Computed values

alpha-GeTe [R3m], -0.5% biaxial strain in the (11-20) plane by PBEsol => lattice constant a 4.150 Å, lattice constant c 10.43 Å, density 6.389 g/cm³, mean distance to the nearest neighbour 2.824 Å, shortest distance from Te to its first shell of neighbours 2.824 Å, longest distance from Te to its first shell of neighbours 3.118 Å [observed: unstrained GeTe (R3m): density 6.19 g/cm³ (298 K); unstrained GeTe (rhombohedral distorted rocksalt, R3m): a = 4.165, c = 10.67 Å (309 K, hexagonal setting, neutron powder diffraction)]
ordered Hf0.75Zr0.25O2 [I-42m, No. 121], +3% uniaxial strain along [001] by PBEsol => lattice constant a 5.035 Å, lattice constant c 10.60 Å, density 9.325 g/cm³, mean distance to the nearest neighbour 2.058 Å, shortest distance from O to its first shell of neighbours 2.051 Å, longest distance from O to its first shell of neighbours 2.652 Å
N3Nb2V [Cm, No. 8], +1% uniaxial strain along [001] by PBE => lattice constant a 7.523 Å, lattice constant b 2.899 Å, lattice constant c 5.801 Å, density 7.502 g/cm³, mean distance to the nearest neighbour 2.161 Å, shortest distance from V to its first shell of neighbours 2.151 Å
HfZrGeSiO8 [I-4] by PBEsol => lattice constant a 4.795 Å, lattice constant c 10.48 Å, density 6.872 g/cm³, mean distance to the nearest neighbour 1.788 Å
Cu2O4Si [I4_1/amd, No. 141], +0.75% uniaxial strain along [001] by PBEsol => lattice constant a 5.390 Å, lattice constant c 10.23 Å, density 4.900 g/cm³, mean distance to the nearest neighbour 1.726 Å, shortest distance from O to its first shell of neighbours 1.647 Å, longest distance from O to its first shell of neighbours 1.647 Å
Co2Fe3 [C2/m, No. 12], -1% biaxial strain in the (010) plane by PBE => lattice constant a 8.895 Å, lattice constant b 2.865 Å, lattice constant c 6.282 Å, density 8.326 g/cm³, mean distance to the nearest neighbour 2.445 Å, shortest distance from Co to its first shell of neighbours 2.444 Å
Li16Nb2N8O [R-3] by PBE => lattice constant a 5.974 Å, lattice constant c 25.44 Å, density 2.692 g/cm³, mean distance to the nearest neighbour 2.011 Å, shortest distance from O to its first shell of neighbours 1.968 Å, longest distance from O to its first shell of neighbours 2.040 Å [observed: a = 5.984 Å (single crystal, single-crystal diffraction)]
IMoSb [P-6m2, No. 187], at 1.5 GPa by rev-vdW-DF2 => lattice constant a 3.408 Å, lattice constant c 14.05 Å, density 8.100 g/cm³, mean distance to the nearest neighbour 2.782 Å, mean distance from the Sb site to its 3 nearest neighbours 2.765 Å
CaMnO4Sn [Imma, No. 74], +2% uniaxial strain along [100] by PBE => lattice constant a 6.588 Å, lattice constant b 6.515 Å, lattice constant c 9.243 Å, density 4.650 g/cm³, mean distance to the nearest neighbour 2.140 Å, shortest distance from Mn to its first shell of neighbours 2.198 Å
RuIr2NbO8 [Cmm2] by PBE => lattice constant a 6.505 Å, lattice constant b 6.626 Å, lattice constant c 6.226 Å, density 8.743 g/cm³, mean distance to the nearest neighbour 1.992 Å, shortest distance from Ru to its first shell of neighbours 1.979 Å
NbO8Ti2W [Pm, No. 6] by PBEsol => lattice constant a 4.757 Å, lattice constant b 2.891 Å, lattice constant c 9.500 Å, density 6.361 g/cm³, mean distance to the nearest neighbour 1.953 Å, β of the conventional cell 90.26 °
ordered Ta1.5Nb1.5Sb [Pmm2, No. 25] by PBE => lattice constant a 5.281 Å, lattice constant b 5.310 Å, lattice constant c 5.297 Å, density 11.91 g/cm³, mean distance to the nearest neighbour 2.721 Å
rock-salt europium monosulfide by PBE => lattice constant a 5.835 Å, density 6.152 g/cm³, mean distance to the nearest neighbour 2.918 Å, shortest distance from Eu to its first shell of neighbours 2.918 Å, longest distance from Eu to its first shell of neighbours 2.918 Å [observed: a = 5.968 Å (rocksalt, 298.15 K), density 5.7 g/cm³ (cubic)]
Ti4NbN5 [R-3m] by PBEsol => lattice constant a 2.989 Å, lattice constant c 36.98 Å, density 6.172 g/cm³, mean distance to the nearest neighbour 2.110 Å, shortest distance from Nb to its first shell of neighbours 2.189 Å, longest distance from Nb to its first shell of neighbours 2.189 Å
Ag2PbGeSe4 [I-4] by PBE => lattice constant a 6.138 Å, lattice constant c 12.61 Å, density 5.672 g/cm³, mean distance to the nearest neighbour 2.559 Å, shortest distance from Ag to its first shell of neighbours 2.673 Å, longest distance from Ag to its first shell of neighbours 2.724 Å
ordered PbS0.5Se0.5 [R-3m, No. 166], -1.5% uniaxial strain along [1-100] by PBE => lattice constant a 4.277 Å, lattice constant c 21.30 Å, density 7.688 g/cm³, mean distance to the nearest neighbour 3.022 Å, shortest distance from Pb to its first shell of neighbours 3.001 Å, longest distance from Pb to its first shell of neighbours 3.093 Å